| Formula | Symmetry | Case | Theory | Remark | Result | expt. |
|---|---|---|---|---|---|---|
| LuNb$_5$C$_6$ | C2/m | - | r2SCAN | - | crystallographic density D$_x$ 8.48 g/cm3; signed distance to the hull of all other phases (positive above) -8 meV atom⁻¹; E$_{coh}$ per atom 7.51 eV atom⁻¹; DOS at the Fermi level 0.29 per eV per atom | - |
| LiInTi$_2$O$_6$ | Pmc2$_1$ | - | HSE06 | - | calculated direct band gap 4.81 eV | - |
| BiSb3Te6 | C2/m | - | r2SCAN+rVV10 | - | G 19 GPa; Young's modulus 47 GPa | Bi0.5Sb1.5Te3 (alloy, R-3m): shear modulus 21.1 GPa (initial sample before powdering, 4 mass% excess Te, ultrasonic), Young's modulus 42 GPa (polycrystal, hot pressed, PEM) |
| Gd$_3$Y$_{13}$O$_{24}$ | P1 | - | HSE06 | - | calculated direct band gap 5.54 eV; bandgap calculated with spin–orbit coupling (SOC) 5.50 eV | - |
| BaSr$_2$AlP$_3$ | Cmce | - | r2SCAN+rVV10 | - | compression modulus 49 GPa | - |
| Rb6PdGe4Cl24 | C2/m | (100) surface | r2SCAN+rVV10 | - | surface energy γ 0.2 J/m² | - |
| Cu$_5$Co$_4$AlO$_{10}$ | R$\bar{3}$m | - | Meep, on r2SCAN+U with the gap of HSE06 | - | WGP extinction ratio at 248 nm 57.5 dB; transmittance of the wire-grid polariser at a wavelength of 248 nm 40 % | - |
| gamma-TeO$_2$ | - | - | HSE06, of the electrons alone, at long wavelengths | - | n$_{max}$ − n$_{min}$ 0.118; refractive index 2.023 | TeO2 (P41212): refractive index 2.27 (at 633 nm); TeO2 (tellurite, Pbca): size of the birefringence 0.35 (single crystal, at 671 nm) |
| CdAu$_2$SnS$_4$ | C2/m | - | r2SCAN | - | calculated E$_{gap}$ 0.4 eV | - |
| K$_3$LiGeO$_4$ | P2$_1$/c | - | HSE06 | - | calculated E$_{gap}$ 5.2 eV | - |
| CsK$_3$ZnO$_3$ | Cc | - | r2SCAN | - | G 9.7 GPa; Young's modulus 26.4 GPa | - |
| LaY(BO3)2 | P21/c | (110) surface | r2SCAN | - | surface energy γ 0.8 J/m² | - |
| Zr$_3$N$_4$ | R$\bar{3}$m | - | HSE06 | - | cell volume per atom 14 Å³ per atom | Zr3N4 (I-43d): volume 10.94 Å³/atom (diffraction) |
| zinc-blende Ge$_{0.5}$Si$_{0.5}$(100) surface | F$\bar{4}$3m | - | r2SCAN | may be polar | surface energy γ 1.3 J/m² | - |
| MgIn2SiP4 | I-4 | - | ensemble Monte Carlo (on r2SCAN's valleys corrected by HSE06) | still rising where the simulation ends | peak electron drift velocity 1.08 10⁷ cm/s | - |
| SnGe3O8 | Cmmm | (100) surface | r2SCAN | - | surface energy γ 1.1 J/m² | - |
| B$_2$AsP | Pna2$_1$ | - | G₀W₀@r2SCAN (with r2SCAN's spin-orbit coupling added) | - | calculated smallest direct gap from G0W0 with spin-orbit coupling 1.99 eV; calculated G0W0+SOC direct–fundamental gap difference 0.01 eV | - |
| BaGaSiH | P3m1 | temperature: 300 | Boltzmann equation in PET-MAD, on a structure that the potential relaxed and DFT didn't | - | average κ$_L$ at room temperature (MLIP, BTE) 8.82 W/mK; lattice contribution to the thermal conductivity at room temperature, maximum over all directions (Boltzmann transport, machine-learnt potential) 9.55 W/mK; lowest principal lattice thermal conductivity (LTC) at room temperature from a phonon BTE calculation with a machine learning potential (MLP) 7.37 W/mK; κ$_L$,max/κ$_L$,min at room temperature (MLIP, BTE) 1.30; Tr(κ$_L$)/3 of the isotope-pure crystal at room temperature from the phonon Boltzmann equation with an ML interatomic potential 8.96 W/mK; phonon ⟨Γ/ω⟩ at room temperature (MLIP, BTE) 1.00 % | - |
| NiAs$_2$O$_4$ | P4$_2$/mbc | - | r2SCAN+U | - | ΔE$_f$ -1.4 eV atom⁻¹ | - |
| HgGa$_2$GeAs$_4$ | I$\bar{4}$2m | - | r2SCAN+rVV10 | - | crystallographic density D$_x$ 6.24 g/cm3; E$_{coh}$ per atom 3.09 eV atom⁻¹ | - |
| La$_3$AlTe$_6$ | Cmc2$_1$ | temperature: 900, bands: hse06, carriers: holes, doping: 19 | strained cells' levels (r2SCAN, without spin-orbit coupling) | - | hole deformation potential Ξ$_h$ 2.0 eV | - |
| Pt$_2$Se$_3$ | R$\bar{3}$m | - | rev-vdW-DF2 | - | magnetic moment per atom 0.0 Bohr magnetons per atom | - |
| Gd$_2$Y$_2$O$_4$TeF$_2$ | I4/mmm | - | r2SCAN | - | ΔE$_f$ -3.7 eV atom⁻¹ | - |
| Cu13Mg6Co3RhSb3O26 | C2 | - | r2SCAN+U | - | G 58 GPa; Young's modulus 155 GPa | - |
| AlSnGeSb | R3m | - | r2SCAN+rVV10 | - | ΔE$_f$ -0.1 eV atom⁻¹ | - |
| PtSi$_2$As$_2$ | P2$_1$/c | - | r2SCAN+rVV10 | - | crystallographic density D$_x$ 7.30 g/cm3; E$_{coh}$ per atom 4.63 eV atom⁻¹; DOS at the Fermi level 0.118 per eV per atom | - |
| AuCu3-type YSn$_3$(111) surface | - | - | r2SCAN | - | surface energy γ 0.4 J/m² | - |
| Sc$_2$Ti$_2$MoIn | P4/mmm | - | PBEsol | - | calculated E$_{gap}$ 0.0 eV | - |
| LaIr$_3$SiB | P$\bar{6}$m2 | - | r2SCAN | - | compression modulus 225 GPa | - |
| PoSe$_3$(001) surface | P2/m | - | r2SCAN+rVV10 | - | ionization energy 6.0 eV | - |
| β-SeO$_2$(100) surface | - | - | r2SCAN+rVV10 | may be polar | surface energy γ 1.5 J/m² | - |
| CaAl$_3$C$_3$ | P6$_3$/mmc | - | r2SCAN | the magnetic order is undecided | maximum local magnetic moment 0.14 μ_B; magnetic polarization J 0.07 T; spin polarization ratio at the Fermi energy (absolute value) 50 %; E(lowest non-FM order) − E(FM) 3 meV per magnetic atom | - |